At the optB86b-vdW level, Ge5Sb2Te5 (space group No. 156) shows a net magnetization of 0.0 μB per atom.
According to r2SCAN+rVV10, Cs2KGaBr6 (space group No. 225) has an average volume per atom of 35 Å^3/atom.
According to HSE06, BaMgTaN3 (space group I4mm) has a theoretical smallest direct gap of 2.56 eV.
At the r2SCANh level, Na2TiO3 (space group Cmc21) shows a formation energy of -2.6 eV/atom. Experimentally, Na2TiO3 (phase not stated) has a formation enthalpy of -380 kcal/mol, or -2.746 eV/atom (298 K).
According to r2SCAN, sodium cobalt orthosilicate (space group No. 7) has a density ρ of 3.26 g/cc, an E_compound − E_competing phases of 22 meV/atom and a cohesive energy E_c of 5.06 eV/atom.
At the PBE level, K5AuO2I2 (space group No. 55) shows a net magnetization of 0.0 μB per atom.
At the PBE level, UTaN3 (space group No. 62) shows an average volume per atom of 12 Å^3/atom.
At the G0W0 with the Bethe-Salpeter equation (from r2SCAN) level, SrBe(CN2)2 (space group No. 122) shows a lowest direct exciton energy (G0W0+BSE) of 5.89 eV and a theoretical electron–hole binding energy counted in the optical gap E_opt of 1.12 eV.
According to r2SCAN+rVV10, K4Ra2SnAs4 (space group No. 169) has an average volume per atom of 36 Å^3/atom.
According to r2SCAN, SrCaAl2 (space group No. 38) has an average volume per atom of 31 Å^3/atom.
At the r2SCAN level, Hf3Mn2Si3 (space group No. 193) shows a site magnetic moment (max.) of 3.20 μ_B, a J_s of 0.00 T, an unsigned degree of spin polarisation at E_F of 0.0 % and an energy gain of the FM state over the most stable alternative spin configuration of -18.9 meV per magnetic atom.
At the r2SCAN level, Cr2V3Se6 (space group No. 146) shows a density ρ of 5.73 g/cc and a cohesive energy E_c of 4.24 eV/atom.
At the r2SCAN+U level, nickel monoxide (space group No. 194) shows a density ρ of 6.76 g/cc and an E_compound − E_competing phases of 21 meV/atom. As measured, NiO (halite, Fm-3m) has a density of 6.85 g/cm³ (calculated from molar volume).
According to HSE06, RuSi4P4 (space group No. 1) has a theoretical band gap E_g of 2.2 eV. In experiments on it, the optical gap is 1.9 eV (at an unstated temperature, by diffuse reflectance).
According to HSE06, skutterudite rhodium triantimonide has a theoretical band gap E_g of 0.1 eV.
According to HSE06, ThGeI6 (space group No. 163) has a theoretical band gap E_g of 2.8 eV.
At the r2SCAN level, LBO (space group No. 33) shows an average volume per atom of 7 Å^3/atom.
According to r2SCAN+rVV10, Cs4FeSe2I2 (space group Immm) has an average volume per atom of 42 Å^3/atom.
At the r2SCAN+rVV10 level, NaClO4·H2O (space group Pna21) shows a net magnetization of 0.0 μB per atom.
According to PBE, Mg3W2B10 (space group No. 65) has a net magnetization of 0.0 μB per atom.
At the r2SCAN level, Cr2FeCoAs2 (space group I-42d) shows a site magnetic moment (max.) of 2.79 μ_B, a J_s of 0.40 T and an unsigned degree of spin polarisation at E_F of 91 %.
According to r2SCAN, Rb2KCoF6 (space group No. 225) has a density ρ of 3.91 g/cc and a cohesive energy E_c of 4.01 eV/atom.
At the r2SCAN level, Zr3Ti2As3 (space group P63/mcm) shows a net magnetization of 0.0 μB per atom.
According to r2SCAN, ZrTe (space group P-6m2) has a density ρ of 7.49 g/cc, an E_compound − E_competing phases of -38 meV/atom, a cohesive energy E_c of 5.02 eV/atom and an electronic DOS g(E_F) of 0.12 per eV per atom.